Computed values

When Sc2TiAuC (P4/mmm) (at 4 GPa) is calculated with DFT-r2SCAN, the volume is 16.2 Å³ per atom.
We ran PET-OMat-S (machine-learned potential) on ordered In$_{0.75}$Al$_{0.25}$As$_{0.5}$Sb$_{0.5}$ (P3m1) and found that its volume is 31.4 Å³ per atom.
We ran DFT-r2SCAN on VO$_2$(R) and found that its volume is 9.7 Å³ per atom. Measurements on VO2 (P42/mnm) find a volume of 9.77 Å³/atom (diffraction).
When hexagonal TaMoRu3Ir3 (P-6m2, hexagonal) is calculated with DFT-PBEsol, the volume is 14.2 Å³ per atom.
We ran mBEEF on monoclinic K2SnHfTe3Se (Pm) and found that its volume is 33.1 Å³ per atom.
When TaO (R$\bar{3}$m) is calculated with PET-MAD-S 1.6 (machine-learned potential), the volume is 11.0 Å³ per atom. When TaO (Fm-3m) is measured, the volume is 10.81 Å³/atom (diffraction).
When trigonal Li$_2$ZrF$_6$ is calculated with SevenNet-l3i5 (machine-learned potential), the volume is 11.6 Å³ per atom. In experiments on it, the volume is 11.12 Å³/atom (diffraction).
We ran MACE-MPA-0 (machine-learned potential) on EuIrCuZn (R3m) and found that its volume is 20.5 Å³ per atom.